Computed values

BLYP run on La4Au2Ag3 in P-3m1, (10-10)-oriented surface, thickness t = 8.8 Å (remark: doubtful: it includes the strain energy of another functional's geometry) finished: E_surf = 0.7 J/m²
DFT-PBEsol run on Hf4NiGe4 in C2/m finished: B0 = 153 GPa
DFT-HSE06 run on Sc2TiNbGe2 in P-4m2, (001)-oriented surface, thickness t = 22.0 Å finished: calculated energy gap = 0.0 eV
optPBE-vdW run on TaAs in I4_1md, copper at the tantalum position (CuTa), sublattice concentration 1/18 finished: substitution energy = 2.7 eV
r²SCAN+rVV10 run on Mg3MnN3 in Cmcm, carbon at the nitrogen position (CN) (6-fold site), sublattice concentration 1/12 finished: substitution energy = 2.9 eV
DFT-r2SCAN run on FeCo3Pd3 in Imm2, (100)-oriented surface, thickness t = 4.0 Å finished: net spin moment = 1.5 μB/atom
HISS run on Pd5Ag2 in C2/c, (001) surface, 10.7 Å film finished: calculated energy gap = 0.0 eV
r²SCAN+SOC run on Ca5LaN4 in C2/m (remark: doubtful: it includes the strain energy of another functional's geometry) finished: formation enthalpy = -1.0 eV atom⁻¹
DFT-HSE06 run on Ti3Ge in Cmcm finished: average DOS within approximately ±0.2 eV of the Fermi level = 0.441 states/eV per atom
DFT-r2SCAN run on Ba3AuAg3 in C2/m, (001) surface, 15.9 Å film finished: average DOS within approximately ±0.2 eV of the Fermi level = 0.577 states/eV per atom
PBEsol+DMFT run on ordered Hf0.5Ti1.5C in P-3m1, manganese at the hafnium position (MnHf), 25% Mn doping finished: largest lasting magnetic moment of any d shell in the paramagnetic regime = 1.303 μB, max. instantaneous d moment = 2.343 μB
PET-OMat-S (machine-learned potential) run on ordered RhAs0.5Sb0.5 in P2_1/c, (001)-oriented surface, thickness t = 8.7 Å finished: E_surf = 1.3 J/m²
r²SCAN+D3(BJ) run on Mg4Au2Zn in R-3m, neutral Mg vacancy (13-fold site), 28-atom cell, from the pure elements finished: defect formation enthalpy ΔHf = 1.4 eV
rev-vdW-DF2 run on ordered Sn0.0625Si0.4375Ge0.5 in Pmm2, neutral silicon vacancy (VSi) (site 3 of 5), pure-element reservoirs, 32-atom supercell (remark: doubtful: it includes the strain energy of another functional's geometry) finished: defect formation enthalpy ΔHf = 1.8 eV
DFT-HSE06 run on orthorhombic CaTiO3 in Pnma, barium at the calcium position (BaCa), sublattice concentration 1/8 finished: calculated largest gap near EF = 3.854 eV, calculated ε(lowest unoccupied) − ε(highest occupied) = 3.854 eV [experiment: undoped CaTiO3 (Pnma): band gap 3.51 eV (powder, 295 K, UV-vis)]
r²SCAN+D3(BJ) run on HfZrS2Te2 in Cm, nanosheet, 2 ML finished: CBM depth below vacuum = 5.0 eV